DFT results

1. LiC₂HO₂ [P1̄], +1.5% axial strain in the [100] direction: r2SCAN (remark: without LO-TO splitting) highest phonon wavenumber at q = 0 (without LO–TO splitting) 3179 cm-1
2. Si4S7O [P1]: r2SCAN (remark: without LO-TO splitting) highest phonon wavenumber at q = 0 (without LO–TO splitting) 997 cm-1
3. CuInAl₃GaO₈ [R3m], (0001) plane strained biaxially by -1.5%, remaining dimensions unchanged: PET-MAD-S 1.6 (machine-learned potential) (remark: without LO-TO splitting) highest phonon wavenumber at q = 0 (without LO–TO splitting) 796 cm-1
4. Na₂CaHfTe₄ [P2/m], (001) plane strained biaxially by -2.4%, remaining dimensions unchanged: HSE06 (remark: without LO-TO splitting) highest phonon wavenumber at q = 0 (without LO–TO splitting) 223 cm-1
5. Hf₂TiN₂ [R3̄m]: PET-OMAD-S (machine-learned potential) (remark: without LO-TO splitting) highest phonon wavenumber at q = 0 (without LO–TO splitting) 569 cm-1
6. Sc6Sb2PS3 [C2/m]: r2SCAN (remark: without LO-TO splitting) highest phonon wavenumber at q = 0 (without LO–TO splitting) 314 cm-1
7. SrRu₂O₆ [P3̄1m]: GAM (remark: without LO-TO splitting) highest phonon wavenumber at q = 0 (without LO–TO splitting) 616 cm-1 [experiment: highest zone-centre phonon = 632.5 cm⁻¹ (layered hexagonal, Ru honeycomb, powder, 300 K, polarized Raman)]
8. Ba₉Te₂Se [C2/m]: r2SCAN (remark: without LO-TO splitting) highest phonon wavenumber at q = 0 (without LO–TO splitting) 110 cm-1
9. MoRh2 [Immm]: HSE06 (remark: without LO-TO splitting) highest phonon wavenumber at q = 0 (without LO–TO splitting) 224 cm-1
10. Heusler FeCo₂Ge, +0.8% axial strain in the [111] direction: r2SCAN (remark: without LO-TO splitting) highest phonon wavenumber at q = 0 (without LO–TO splitting) 254 cm-1
11. InGa₅ScP₇ [R3m]: PBEsol (remark: without LO-TO splitting) highest phonon wavenumber at q = 0 (without LO–TO splitting) 393 cm-1
12. Ti₂LiAl₃ [Cmmm]: PET-OMat-S (machine-learned potential) (remark: without LO-TO splitting) highest phonon wavenumber at q = 0 (without LO–TO splitting) 424 cm-1
13. CaMn2Bi2 [I4/mmm], at 0.5 GPa: SevenNet-0 (machine-learned potential) (remark: without LO-TO splitting) highest phonon wavenumber at q = 0 (without LO–TO splitting) 190 cm-1
14. Sr₂SCl₂ [R3̄m]: HSE06+D3 (remark: without LO-TO splitting) highest phonon wavenumber at q = 0 (without LO–TO splitting) 241 cm-1
15. InAlAsBi [P4̄m2]: r2SCAN (remark: without LO-TO splitting) highest phonon wavenumber at q = 0 (without LO–TO splitting) 328 cm-1
16. tetradymite-type Sb₂SeTe₂ [R3̄m], at a pressure of 3 GPa: rVV10 (remark: without LO-TO splitting) highest phonon wavenumber at q = 0 (without LO–TO splitting) 176 cm-1 [experiment: Sb2SeTe2 (rhombohedral tetradymite-type, R-3m) at ambient pressure: highest zone-centre phonon = 168 cm⁻¹ (300 K, polarised micro-Raman)]
17. ZrAs2O6F2 [P-3m1], at 6 GPa: HSE06+D3 (remark: without LO-TO splitting) highest phonon wavenumber at q = 0 (without LO–TO splitting) 1066 cm-1
18. beta-lutetium pyrosilicate, at a pressure of 12 GPa: r2SCAN (remark: without LO-TO splitting) highest phonon wavenumber at q = 0 (without LO–TO splitting) 1149 cm-1
19. Na₂LaScSeS₃ [Pm]: PBEsol (remark: without LO-TO splitting) highest phonon wavenumber at q = 0 (without LO–TO splitting) 274 cm-1
20. ordered Mg₀.₂Cd₀.₈Se [I4̄m2]: PBEsol (remark: without LO-TO splitting) highest phonon wavenumber at q = 0 (without LO–TO splitting) 295 cm-1
21. CsAgCdO₂ [C2/m]: PBEsol (remark: without LO-TO splitting) highest phonon wavenumber at q = 0 (without LO–TO splitting) 422 cm-1
22. Sn4SSe3 [R-3m], -1.2% uniaxial strain along [1-100]: r2SCAN (remark: without LO-TO splitting) highest phonon wavenumber at q = 0 (without LO–TO splitting) 202 cm-1
23. Ga3YN4 [R3m]: r2SCAN (remark: without LO-TO splitting) highest phonon wavenumber at q = 0 (without LO–TO splitting) 739 cm-1
24. ordered Cs₀.₅Rb₀.₅HI₂ [I422]: PET-OMat-S (machine-learned potential) (remark: without LO-TO splitting) highest phonon wavenumber at q = 0 (without LO–TO splitting) 792 cm-1
25. YRh₂PtB [P4/mmm]: PBEsol (remark: without LO-TO splitting) highest phonon wavenumber at q = 0 (without LO–TO splitting) 590 cm-1
26. zinc aluminum selenide (ZnAl₂Se₄) [P4̄2m], +1.5% axial strain in the [110] direction: PBEsol (remark: without LO-TO splitting) highest phonon wavenumber at q = 0 (without LO–TO splitting) 398 cm-1
27. MgZn₂S₃ [P3m1], same cell size and shape as MgCd₂S₃: CAM-B3LYP (remark: without LO-TO splitting) highest phonon wavenumber at q = 0 (without LO–TO splitting) 338 cm-1
28. LuAgO [P4/nmm]: HISS (remark: without LO-TO splitting) highest phonon wavenumber at q = 0 (without LO–TO splitting) 578 cm-1
29. B8 aluminum arsenide, -1% axial strain in the [0001] direction: AM05 (remark: without LO-TO splitting) highest phonon wavenumber at q = 0 (without LO–TO splitting) 406 cm-1 [experiment: unstrained AlAs (zinc blende, F-43m): highest zone-centre phonon = 363 cm⁻¹ (Raman)]
30. Cd₂Pb₃S₂Te₃ [R3m]: PET-OMAD-S+D3(BJ) (machine-learned potential) (remark: without LO-TO splitting) highest phonon wavenumber at q = 0 (without LO–TO splitting) 271 cm-1
31. VFeSb [F-43m], at 2.5 GPa: LDA (remark: without LO-TO splitting) highest phonon wavenumber at q = 0 (without LO–TO splitting) 298 cm-1
32. TiCo₂Al [Fm3̄m], same cell size and shape as TiAg₂Al: MACE-MPA-0 (machine-learned potential) (remark: without LO-TO splitting) highest phonon wavenumber at q = 0 (without LO–TO splitting) 180 cm-1